DFT-PBEsol run on monoclinic CSi5Sn6 (Cm) finished: formation energy = 0.31 eV/atom
r2SCAN+D3(BJ) run on monoclinic MoNbSe4 (C2/m) finished: formation energy = -0.86 eV/atom
DFT-r2SCAN run on hexagonal BPt2 (P63/mmc) finished: formation energy = -0.19 eV/atom
PET-OMat-S (machine-learned potential) run on orthorhombic SeTi (Pnma) finished: formation energy = -1.11 eV/atom [lab value: SeTi (phase not stated): formation enthalpy = -222 kJ/mol, or -1.15 eV/atom (298.15 K, provisional value, uncertainty 42 kJ/mol, phase homogeneity range uncertain, calorimetry)]
mBEEF run on ZrTiNi4Si12 (C2/m) (remark: doubtful: it includes the strain energy of another functional's geometry) finished: formation energy = -0.19 eV/atom
DFT-r2SCAN run on tetragonal Cl5CrFLa (I4mm) finished: formation energy = -2.26 eV/atom
PET-MAD-S 1.6 (machine-learned potential) run on tetragonal Ag2AsS4Zn (I-4) finished: formation energy = -0.29 eV/atom
r2SCAN+rVV10 run on trigonal FeIO6Rb (P312) (remark: doubtful: it includes the strain energy of another functional's geometry) finished: formation energy = -1.12 eV/atom
DFT-HSE06 run on monoclinic Mn2Se4Ti (Cm) (remark: doubtful: it includes the strain energy of another functional's geometry) finished: formation energy = -1.06 eV/atom
DFT-r2SCAN run on cubic Mn2SiTa (Fm-3m) (remark: doubtful: it includes the strain energy of another functional's geometry) finished: formation energy = -0.26 eV/atom
r2SCAN+rVV10 run on PdSiSe3 (C2/m) finished: formation energy = -0.46 eV/atom
DFT-r2SCAN run on tetragonal Pd9WZn2 (P4/mmm) finished: formation energy = -0.26 eV/atom
r2SCAN+D3(BJ) run on rhombohedral Bi3Se4 (R-3m), freestanding sheet, 1-layer slab finished: formation energy = -0.30 eV/atom
DFT-r2SCAN run on alpha-CrO4Sr2 (I4/mmm) finished: formation energy = -2.81 eV/atom
DFT-r2SCAN run on cubic Ge3Ru8SnTi4 (Pm-3m) finished: formation energy = -0.73 eV/atom
DFT-PBEsol run on Ba4TeSeH4 (Cmmm) finished: formation energy = -1.06 eV/atom
PET-OMat-S (machine-learned potential) run on SrPdIn (Pnma) finished: formation energy = -0.66 eV/atom
DFT-r2SCAN run on triclinic As4CoP4Rh3 (P1) finished: formation energy = -0.60 eV/atom
DFT-PBEsol run on orthorhombic O5TaV (Pnma) finished: formation energy = -2.67 eV/atom
r2SCAN+D3(BJ)-ATM run on tetragonal AsBaCuS4 (I-4) finished: formation energy = -0.90 eV/atom
mBEEF run on orthorhombic Co2IrW (Cmcm) (remark: doubtful: it includes the strain energy of another functional's geometry) finished: formation energy = -0.16 eV/atom
DFT-PBEsol run on orthorhombic LaO8RuSr3Zn (Amm2) finished: formation energy = -2.40 eV/atom
r2SCAN+rVV10 run on cubic F6K2Ni (Fm-3m) finished: formation energy = -2.53 eV/atom [lab value: formation enthalpy = -1963 kJ/mol (at 298 K, by solution calorimetry)]
MACE-MPA-0 (machine-learned potential) run on hexagonal Cu2Ni7 (P-62m) finished: formation energy = 0.07 eV/atom